Calculated properties

1. hexagonal Si$_{2}$TaV (P$\bar{6}$m2): MACE-MPA-0 (machine-learned potential) lowest optical phonon at the zone centre (negative if imaginary) 68.90 cm⁻¹
2. NaCl-type calcium sulphide, at p = 2 GPa: PBEsol+D3 calculated band gap 2.04 eV; vs experimental value: CaS (Fm-3m) at ambient pressure: band gap = 4.4 eV (indirect)
3. CsCl (Fm-3m), on the lattice of RbCl: HSE06@PBE calculated smallest direct gap 6.264 eV; vs experimental value: unstrained CsCl (Pm-3m): band gap = 8.3 eV
4. alpha-tantalum hemicarbide, -2.4% biaxial strain parallel to (0001): r2SCAN meta-GGA (remark: without LO-TO splitting) top optical phonon 688 cm-1
5. trigonal Ga$_{2}$Ni (P$\bar{3}$m1): RPBE (remark: doubtful) mean Fermi velocity 6.072 10⁵ m/s
6. trigonal HgSe$_{2}$Zn (P3m1): PBE+D3(BJ) elastic constant C44 15.00 GPa, Poisson's ratio (Hill average) 0.356, longitudinal speed of sound in a polycrystal 3.361 km/s, transverse speed of sound in a polycrystal 1.588 km/s, elastic Debye temperature 179.2 K
7. cubic TaV (Pm$\bar{3}$m): optB88-vdW (remark: doubtful: it includes the strain energy of another functional's geometry) energy of mixing from V and Ta in the Im-3m structure 18.72 meV/atom
8. NbRu3Al2 (P-3m1): PET-OMAD-S (machine-learned potential) shear modulus (Hill average) 111.3 GPa, Young's modulus (Hill average) 285.4 GPa, elastic constant C11 369.8 GPa, elastic constant C12 140.1 GPa, elastic constant C13 143.7 GPa, elastic constant C33 367.0 GPa
9. CsBr2F (P4/mmm), +1% biaxial strain in the (001) plane: DFT (PBEsol) (remark: without LO-TO splitting) top optical phonon 275 cm-1
10. B1 tantalum monocarbide: DFT (PBEsol) (remark: without LO-TO splitting) top optical phonon 561 cm-1
11. rhombohedral cadmium(II) chloride (CdCl$_{2}$) (R$\bar{3}$m), uniaxial strain ∥ [11$\bar{2}$0]: +1.6%: HSE06@PBE calculated band gap 4.67 eV; vs experimental value: unstrained CdCl2 (R-3m): band gap = 6.4 eV (single crystal, near-normal-incidence reflectance)
12. CdBeSSe (P3m1): DFT-LDA volume 20.0 Å³/atom